First-principles data

Q: What does HISS+SOC give for a double perovskite strontium yttrium tantalate(010) slab (8.8 Å slab)?
A: The calculated minimum direct band gap is 5.521 eV.
Experiment gives bulk Sr2YTaO6 (P21/c) a band gap of 4.7 eV (powder, diffuse reflectance).